With revTPSS, we obtain for tetragonal In1 Na1 O1 (P4/mmm) (+1.5% biaxial strain in (001), no Poisson relaxation) a computed Eg of 0.00 eV.
Calculations on antiperovskite Y3InC ((110) in-plane biaxial strain of +2.4%) with optB88-vdW yield a computed Eg of 0.00 eV.
Experiment gives O2 Ti1 (anatase, I41/amd) a band gap of 3.2 eV. Calculations on tetragonal O2 Ti1 (P42/nmc) with GW (G0W0 from PBE) yield a computed Eg of 3.87 eV.
Calculations on orthorhombic Cu3 Mg2 O5 (Imm2) with r2SCAN meta-GGA yield a computed Eg of 0.00 eV.
When unstrained SrTiO3 (perovskite, Pm-3m) is measured, the band gap is 3.25 eV (indirect). Calculations on cubic SrTiO3 (cell parameters taken from BaTiO3) with GW (G0W0 from PBEsol) yield a computed Eg of 3.16 eV.
With revTPSS, we obtain for rhombohedral Li2 Mn1 O8 V3 (R3m) ([0001] axis strained uniaxially by -1.5%) a computed Eg of 0.35 eV.
As measured, YTaO4 (P2/c) has an optical gap of 5.1 eV (at an unstated temperature, from absorption and luminescence, on a powder). With GW (G0W0 from PBE), we obtain for YTaO4 (P-4m2) a computed Eg of 3.65 eV.
With HSE06@PBE, we obtain for orthorhombic Ge1 Hf1 O8 Zr2 (Pmm2) a computed Eg of 2.45 eV.
With HSE06@PBE, we obtain for a free-standing 2D crystal of As2 Ge3 P4 Si3 (under an in-plane biaxial strain of +4%) a computed Eg of 2.06 eV.
With GGA-PBEsol, we obtain for trigonal ordered Mg0.375Zn0.625O (P3m1) ([1-100] axis strained uniaxially by +1%) a computed Eg of 1.08 eV.
Calculations on orthorhombic Ag1 Br3 Cu2 (Cmcm) with HSEsol yield a computed Eg of 2.22 eV.
Calculations on tetragonal Al1 In1 Li2 S4 (I-4) (cell parameters taken from Li2InAlSe4) with PBE0@PBE yield a computed Eg of 4.31 eV.
With PBE0@PBE, we obtain for orthorhombic ordered W0.5Mo0.5O3 (Amm2) ([010] axis strained uniaxially by +3%) a computed Eg of 3.90 eV.
Calculations on rhombohedral Cd1 Mn1 Se2 (R3m) with SCAN yield a computed Eg of 0.61 eV.
Measurements on GeSb4Te7 (amorphous) find an optical gap of 0.5 eV (film, optical transmission). With PBE0@PBE, we obtain for hexagonal GeSb4Te7 (remark: doubtful: the step to a band edge, which was taken from another method's bands, may not hold here) a computed Eg of 0.74 eV.
With r2SCAN meta-GGA, we obtain for orthorhombic ordered Ta1.5Nb1.5Sn (Pmm2) ([100] axis strained uniaxially by +2%) a computed Eg of 0.00 eV.